Calculated properties

According to r2SCAN, Ag$_2$AuSb$_4$ (silver gold antimonide) (No. 12) has a volume per atom of 25 Å3/atom.
According to PBEsol, ordered Sc$_{0.5}$In$_{2.5}$BN$_4$ (No. 156) has a volume per atom of 13 Å3/atom.
According to PBEsol, NpSn$_3$ intermetallic (No. 123) has a volume per atom of 24 Å3/atom. In experiments on NpSn3 (Pm-3m), the volume is 24.77 Å³/atom (diffraction).
At the HSE06 level, Na$_2$CuAsO$_4$ (No. 1) (remark: doubtful) shows a volume per atom of 14 Å3/atom.
At the PET-OMat-S (machine-learned potential) level, YNi$_2$Ga intermetallic (No. 194) (-1.5% biaxial strain in the (0001) plane) shows a volume per atom of 16 Å3/atom.
According to r2SCAN, Zr$_2$NiPd intermetallic (No. 26) has a volume per atom of 18 Å3/atom.
At the PBEsol level, NpSbTe (No. 129) shows a volume per atom of 26 Å3/atom.
At the MEAM (force field) level, Cr$_3$Ni intermetallic (No. 223) shows a volume per atom of 12 Å3/atom.
At the LDA level, YGe2 (I41/amd) (+2% biaxial strain in the (001) plane) shows a volume per atom of 21 Å3/atom.
According to PBEsol, Sc3CrN4 (P2/c) has a volume per atom of 10 Å3/atom.
At the HSE06 level, Ti5NbC3 (P31m) shows a volume per atom of 13 Å3/atom.
At the WC level, SrMoS$_3$ (strontium molybdenum sulfide) (No. 221) shows a volume per atom of 21 Å3/atom.
At the HSE06 level, K$_2$GeBr$_6$ (No. 87) shows a volume per atom of 33 Å3/atom.
According to LDA, CoNiCu intermetallic (No. 156) has a volume per atom of 10 Å3/atom.
According to r²SCAN+D3(BJ), C10H10O2S2 (C2/c) (-0.75% biaxial strain in the (010) plane) has a volume per atom of 10 Å3/atom. As measured, unstrained C10H10O2S2 (C2/c) has a volume of 10.54 Å³/atom (153 K, diffraction).
According to SevenNet-l3i5 (machine-learned potential), tantalum disulphide (No. 136) has a volume per atom of 20 Å3/atom. In the lab, TaS2 (Fmm2) shows a volume of 35.06 Å³/atom (diffraction).
According to PBEsol, SrIn2SnO6 (R-3) (+0.5% biaxial strain in the (0001) plane) has a volume per atom of 16 Å3/atom.
According to SevenNet-0 (machine-learned potential), Mg$_3$Al$_2$P$_4$ (magnesium aluminum phosphide) (No. 15) (at 1.5 GPa) has a volume per atom of 20 Å3/atom.
According to TPSS, K$_2$HgTiSe$_4$ (potassium mercury titanium selenide) (No. 121) has a volume per atom of 28 Å3/atom.
According to r2SCAN, B20 manganese silicide (at 5 GPa) (remark: doubtful) has a volume per atom of 12 Å3/atom. Experimentally, MnSi (P213) at ambient pressure has a volume of 11.82 Å³/atom (diffraction).
According to HSE06+D3, C$_3$H$_9$ClSi (No. 11) (at 0.5 GPa) has a volume per atom of 11 Å3/atom. In the lab, C3H9ClSi (P21/m) at ambient pressure shows a volume of 11.72 Å³/atom (157 K, diffraction).
At the PET-OMat-S (machine-learned potential) level, ordered LaNi$_2$Ga$_{0.5}$Al$_{1.5}$ (No. 115) shows a volume per atom of 18 Å3/atom.
At the r2SCAN level, Ta4Ru5Ag (C2/m) shows a volume per atom of 16 Å3/atom.
According to PET-OMat-S (machine-learned potential), Cu4LiAl (C2/m) (+1% uniaxial strain along [001]) has a volume per atom of 12 Å3/atom.
According to SevenNet-l3i5 (machine-learned potential), Ru$_3$Rh$_4$Co intermetallic (No. 38) has a volume per atom of 14 Å3/atom.
At the LDA level, C$_{12}$H$_4$F$_4$Cl$_2$O$_2$ (No. 2) (at 4 GPa) shows a volume per atom of 9 Å3/atom.
At the r²SCAN+rVV10 level, WCuAl intermetallic (No. 74) shows a volume per atom of 13 Å3/atom.
At the r2SCAN level, Mg3N2 (P-3m1) shows a volume per atom of 11 Å3/atom.
According to r2SCAN, Zr2Co2Au (Immm) (remark: doubtful: the cells may be in different spin or electronic states, so their differences needn't come from the stated change) has a volume per atom of 16 Å3/atom.
According to r2SCAN, PdNi$_2$CuIn$_6$ intermetallic (No. 6) has a volume per atom of 19 Å3/atom.
According to HSE06, BaMgYTaO$_6$ (No. 216) has a volume per atom of 13 Å3/atom.
According to HISS, α-NbO2 (I41/a) has a volume per atom of 12 Å3/atom. Measurements on it find a volume of 11.72 Å³/atom (diffraction).